Within GW (G₀W₀@PBEsol), cubic CsSnBr3 in Pm-3m is found to have a calculated band gap E_g of 1.14 eV.
Within HSE06@PBE, YGa2AlN4 in No. 6 (+0.8% isotropic strain within the (001) plane) is found to have a calculated band gap E_g of 2.50 eV.
AlBN2 in No. 25 was studied in PBE0, where its calculated band gap E_g equals 4.71 eV.
Within DFT (PBE), Ti2SiGe in P2/m (+3% biaxial strain in the (001) plane) is found to have a calculated band gap E_g of 0.00 eV.
GaAl2P3 in No. 164 was studied in vdW-DF2, where its calculated band gap E_g equals 0.00 eV.
hexagonal Li3P in No. 194 was studied in DFT (LDA), where its calculated band gap E_g equals 0.62 eV.
Within HSE06@PBE, Ge4N4OS in Cm (+2% uniaxial strain along [010]) is found to have a calculated band gap E_g of 4.03 eV.
Within HSE06@PBE, Sn3Ge3N8 in No. 146 (-1.6% isotropic strain within the (0001) plane) is found to have a calculated band gap E_g of 2.00 eV.
Sr2ZrTiO6 in No. 87 was studied in mBJ, where its calculated band gap E_g equals 3.52 eV.
Within hybrid DFT (HSE06), SiSn in No. 51 (-1.2% isotropic strain within the (100) plane) is found to have a calculated band gap E_g of 0.16 eV.
Within TPSS, Pb2STe in R-3m (+1% biaxial strain in the (11-20) plane, other dimensions held) is found to have a calculated band gap E_g of 0.52 eV.
Within vdW-DF-C09, Cu2AlGaO4 in No. 162 is found to have a calculated band gap E_g of 1.52 eV. Experimentally, CuAl0.5Ga0.5O2 (alloy, R-3m) has a band gap of 2.84 eV (optical absorption).
A-type Y2O3 in No. 164 (sheared by +1.5% between the [11-20] and [0001] axes) was studied in HSE06@PBE, where its calculated band gap E_g equals 5.96 eV. Measurements on unstrained Y2O3 (Ia-3) find a band gap of 5.6 eV (approximate).
A sheet of GeBiInTe4 was studied in DFT (LDA) (remark: doubtful: the gap is so narrow that the bands may be crossed or inverted), where its calculated band gap E_g equals 0.03 eV.
Within B3LYP, Cd5S4Se in No. 119 is found to have a calculated band gap E_g of 2.22 eV.
Rb2InGaSe4 in No. 121 was studied in AM05, where its calculated band gap E_g equals 1.95 eV.